Calculated properties

Calculations on the (10-10) surface of RhCo [P63/mmc] (4.5 Å film) with PBEsol yield a work function Φ of 5.1 eV.
Calculations on a sheet of Cu2WS4 [P-42m] (1 layer) with vdW-DF-cx yield an E_vac − E_VBM of 5.8 eV.
With PBEsol, we obtain for the cubic LiZn (110) surface [Pm-3m, cubic] (10.7 Å thick layer) a work function Φ of 3.6 eV.
With MACE-MPA-0 (machine-learned potential), we obtain for SiGe2N4 [P21/m] an E_form of -0.5 eV per atom.
With LDA, we obtain for the CaF2-type CoSi2 (110) surface (3.8 Å thick layer) (remark: doubtful: it includes the strain energy of another functional's geometry) a surface formation energy of 2.0 J m⁻².
With PBE, we obtain for orthorhombic PtPdSi2 [Pmn21, orthorhombic] an a of 3.579 Å, a lattice constant b of 5.620 Å, a length of lattice vector c of 6.049 Å, a ρ of 9.761 g/cc, a nearest-neighbor distance averaged over all atoms of 2.443 Å and a minimum distance between any two atoms of 2.433 Å.
With r2SCAN, we obtain for the cubic Fe (111) surface [Fm-3m, cubic] (7.9 Å thick layer) (remark: doubtful) a density of states within about 0.2 eV of the Fermi energy of 2.216 states/eV per atom.
Calculations on the wurtzite CdS (11-20) surface [P63mc, hexagonal] (4.2 Å thick layer) with PBE0@PBE yield a computed lowest direct bandgap of 3.977 eV. As measured, bulk CdS (P63mc) has a band gap of 2.42 eV.